orthorhombic platinum digermanide (PtGe2) in Pnnm was studied in vdW-DF-cx (remark: doubtful: it includes the strain energy of another functional's geometry), where its formation energy equals -0.35 eV per atom. monoclinic As3SbSe3Te3 in Cm was studied in GGA-PBEsol, where its mean distance from the As site to its 6 nearest neighbours equals 2.826 Å. Within PET-MAD-S 1.6 (machine-learned potential), theta-Al2O3 in C2/m (+2% biaxial strain in the (001) plane) is found to have an energy relative to the unstrained cell of 9.405 meV/atom and a mean in-plane stress, positive in tension of 7.922 GPa. tetragonal Co8Mo3Ti in P-4m2 ((001) plane strained biaxially by +2%) was studied in GGA-PBEsol, where its magnetic moment equals 0.34 μB per atom. Within PBE+D3(BJ), orthorhombic ordered Cd0.5Zn0.5SnO2 in Pmm2 is found to have a volume of 17.0 Å³ per atom. rhombohedral ordered In0.5AlGa0.5S3 in R3 ((11-20) plane strained biaxially by +3.6%) was studied in LDA, where its electron effective mass equals 0.14 electron masses. Within GGA-PBEsol, monoclinic Ba4FeNiO8 in Pc (remark: doubtful: it includes the strain energy of another functional's geometry) is found to have a formation energy of -2.21 eV per atom. orthorhombic GePdPtSi in Pmn2_1 was studied in PET-OMat-S (machine-learned potential), where its lowest optical phonon at the zone centre (negative if imaginary) equals 53.71 cm⁻¹. Within optB88-vdW, tetragonal ordered Ga0.5Al0.5Bi in P-4m2 is found to have a volume of 33.7 Å³ per atom. rhombohedral Co3Ni2Si10 in R-3m was studied in r²SCAN, where its density of states within about 0.4 eV of the Fermi level equals 0.211 states/eV per atom. Within HSE06@PBE, a sheet of Hf2PtS5Se (uniaxial strain ε_yy = +2%, y in-plane and ⊥ shortest lattice vector) (remark: doubtful) is found to have an ionization energy of 6.47 eV. Within HSE06@PBE, orthorhombic ordered Mg0.5Cd0.5Se0.75Te0.25 in Pmm2 is found to have a calculated smallest direct gap of 1.739 eV. Within GGA-PBE, a sheet of MoReS2Te2 (-1.2% uniaxial strain along the shortest lattice vector) is found to have a density of states within about 0.2 eV of the Fermi level of 0.452 states/eV per atom. Within AM05, B1 yttrium monoarsenide is found to have a volume of 23.8 Å³ per atom. When it is measured, the volume is 24.21 Å³/atom (diffraction). Within GGA-PBEsol, trigonal ordered Sn1.5Ge0.5C in P3m1 ((0001) plane strained biaxially by -2.4%) (remark: doubtful) is found to have a density of states within about 0.4 eV of the Fermi level of 0.281 states/eV per atom and an energy relative to the unstrained cell of 11.49 meV/atom. rhombohedral ordered Cd0.5Zn0.5GeO3 in R3 was studied in MACE-MPA-0 (machine-learned potential), where its bulk modulus equals 97 GPa.